Simulation summary

compound & symmetry & case & functional & remark & result & lab value \\
\hline
Mo$_{2}$Si & P$\bar{3}$1m, #162 & +0.75% biaxial strain in the (0001) plane & DFT (r2SCAN) & - & a 5.908 Å; c 5.277 Å; ρ$_{calc}$ 6.871 g/cm3; mean nearest-neighbor separation 2.409 Å; shortest Si–neighbor distance in the first coordination shell 2.467 Å; longest Si bond length in the first coordination shell 2.492 Å & - \\
YSc$_{3}$Pd$_{8}$Cu$_{4}$ & Immm, #71 & -1.5% uniaxial strain along [001] & DFT-PBEsol & - & volume per atom 15.2 Å3/atom & - \\
BaCu$_{2}$Bi$_{4}$ & Cmmm, #65 & +1.6% biaxial strain in the (010) plane, other dimensions held & rev-vdW-DF2 & - & density of states N(E) averaged over approximately E$_{F}$ ± 0.2 eV 0.532 states/eV per atom; total energy per atom referenced to zero strain 4.535 meV/atom; avg. in-plane stress (+ = tension) 1.684 GPa & - \\
Hf5Fe & C2/m & - & DFT (r2SCAN) & doubtful: it includes the strain energy of another functional's geometry & formation enthalpy 0.04 eV atom⁻¹ & - \\
Pb3Si3N8 & P-6 & +1.6% biaxial strain in the (0001) plane & DFT (r2SCAN) & - & volume per atom 14.2 Å3/atom & - \\
CsSe$_{3}$ & P$\bar{1}$, #2 & - & DFT-PBEsol & - & ρ$_{calc}$ 4.536 g/cm3; mean nearest-neighbor separation 2.675 Å; a 4.690 Å; cell length b 9.776 Å; c 11.87 Å; first-shell ⟨d⟩ at the Se site 2.380 Å & - \\
Y$_{2}$CoIr$_{2}$Ni & C2/m, #12 & - & hybrid DFT (HSE06) & - & calculated E$_{g}$ 0.00 eV & - \\
low cristobalite (silicon(IV) oxide) & - & +2.25% shear strain between [001] and [100] & sX-LDA & - & calculated minimum direct band gap 7.075 eV; reciprocal of the direction-averaged inverse hole effective mass 1.865 m_0 & unstrained SiO2 (P42/mnm): optical gap 8.75 eV (single crystal, 290 K, optical absorption threshold) \\
Rb$_{2}$H$_{4}$AsPO$_{8}$ & C2, #5 & - & DFT (r2SCAN) & - & Rb-site bond length averaged over the 8 nearest neighbours 3.004 Å & - \\
CsNa$_{2}$TaSe$_{3}$O & Cm, #8 & at 1 GPa & GW (G0W0 from HSE06) & - & calculated minimum direct band gap 4.690 eV & - \\
corundum-type In2O3 & R-3c & -4.5% uniaxial strain along [1-100], other dimensions held & EV93 & - & calculated E$_{g}$ 1.88 eV & unstrained In2O3 (corundum (α), R-3c): optical gap 3.7 eV \\
Hf4NiSb & P4/mcc & - & BEEF-vdW & - & density of states N(E) averaged over approximately E$_{F}$ ± 0.4 eV 0.982 states/eV per atom & - \\
Ca3Ag2Ga & P4/mmm & -2% biaxial strain in the (100) plane & DFT (r2SCAN) & doubtful & total energy per atom referenced to zero strain 5.576 meV/atom & - \\
BaGe$_{6}$ & Cmcm, #63 & - & PET-OMat-S (machine-learned potential) & - & formation enthalpy -0.15 eV atom⁻¹ & - \\
Ti3VC2P2 & P-3m1 & - & DFT (r2SCAN) & - & density of states N(E) averaged over approximately E$_{F}$ ± 0.4 eV 0.427 states/eV per atom; energy relative to the P3m1 ordering -0.119 meV/atom & - \\
Bi$_{6}$S$_{2}$Te$_{7}$ & C2/m, #12 & - & DFT (LDA) & doubtful: it relaxed to a cell whose proportions differ from the given one's by over 8% & volume per atom 31.3 Å3/atom & - \\
Nb$_{3}$Cr$_{8}$Zn & P3m1, #156 & - & DFT (r2SCAN) & - & density of states N(E) averaged over approximately E$_{F}$ ± 0.4 eV 0.846 states/eV per atom & - \\
Ni3Au2Ga2 & R-3m & - & DFT-PBEsol & - & density of states N(E) averaged over approximately E$_{F}$ ± 0.2 eV 0.558 states/eV per atom; shear modulus (VRH average) 40.12 GPa; Young's modulus (Voigt–Reuss–Hill average) 111.2 GPa; Poisson's ratio (Hill) 0.386; polycrystalline longitudinal elastic wave velocity v$_{l}$ 4.194 km/s; polycrystalline shear wave velocity 1.806 km/s & - \\
Pb$_{4}$CdS$_{2}$Se$_{3}$ & R$\bar{3}$m, #166 & - & DFT-PBEsol & - & conduction-band effective mass 0.12 m_0 & - \\
FePd$_{5}$ & P4/mmm, #123 & - & EAM (force field) & without LO-TO splitting & ω$_{max}$(Γ) 237 1/cm & - \\
MnPd & P4/mmm & +3% biaxial strain in the (001) plane, other dimensions held & DFT-PBEsol & not the ground state & magnetic moment 2.23 μ_B/atom & - \\
Mn3Ag2 & I4/mmm & - & optB86b-vdW & doubtful & density of states N(E) averaged over approximately E$_{F}$ ± 0.2 eV 0.905 states/eV per atom; spin polarization around the Fermi energy -10.83 %; highest spin magnetic moment among all atomic sites 2.852 Bohr magnetons & - \\
VCu$_{3}$ & P6$_{3}$/mmc, #194 & - & DFT (LDA) & not the ground state & density of states N(E) averaged over approximately E$_{F}$ ± 0.2 eV 1.044 states/eV per atom; spin polarization around the Fermi energy -3.89 %; highest spin magnetic moment among all atomic sites 0.786 Bohr magnetons & - \\
C$_{3}$H$_{12}$AlN & R3m, #160 & - & DD-r²SCANH & - & calculated E$_{g}$ 8.99 eV & - \\